tetragonal triuranium silicide (101) surface, 7.3 Å film by DFT-PBEsol -> calculated electronic band gap 0.00 eV; vs experiment: bulk U3Si (I4/mcm): band gap = 0 eV (metallic, no gap)
TaNb2W3 (110) surface (P4/mmm, #123), 6.8 Å film by HISS+SOC -> calculated electronic band gap 0.00 eV
Ge2PtSe2Te2 (C2/m), sheet, 3 layers by HSE06+D3 -> calculated electronic band gap 0.81 eV
CuO2Br, film, in (11-20) orientation,, about 9 Å thick (on the ordered crystal's own axes), with Ni for the outermost Cu by DFT-r2SCAN -> calculated electronic band gap 0.00 eV
TaPt5, (110) film, about 14 Å thick ({311} on the underlying cubic axes), with Rh for the outermost Pt by DFT-HSE06 -> calculated electronic band gap 0.00 eV
Y2PTe (11-20) surface (P6_3/mmc, #194), 4.1 Å film by DFT-HSE06 -> calculated electronic band gap 0.00 eV
WRu5 (10-10) surface (P-62m, #189), 4.1 Å film by DFT-HSE06 -> calculated electronic band gap 0.00 eV
In4SiGeO2 (C2) by DFT-HSE06 -> calculated electronic band gap 0.00 eV
Ca6Mg2O (Fm-3m, #225) by DFT-PBEsol -> calculated electronic band gap 0.00 eV
SrAu2Ga (P63/mmc) by DFT-HSE06 -> calculated electronic band gap 0.00 eV
Ba2SrAu6 (10-10) surface (P6/mmm, #191), 14.3 Å film by DFT-HSE06 -> calculated electronic band gap 0.00 eV
W3MoS8 (Pm, #6), freestanding sheet, 1 layer by HSE06+D3(BJ) -> calculated electronic band gap 2.28 eV; vs experiment: Mo0.25W0.75S2 (alloy, P63/mmc): optical gap = 1.9 eV (1 layer, reflectance contrast at room temperature)
Ag2Zn4AlGaSe8 (Amm2, #38) by DFT-HSE06 -> calculated electronic band gap 1.97 eV
ilmenite-type zinc metasilicate (11-20) surface, 4.8 Å film by DFT-HSE06 -> calculated electronic band gap 4.56 eV
Pd2Au2Ag3 (110) surface (C2/m, #12), 7.3 Å film by optB88-vdW -> calculated electronic band gap 0.00 eV
TiSiO4 (P-421m), (100) surface, 4.4 Å film by GW (G0W0@r2SCAN) -> calculated electronic band gap 6.65 eV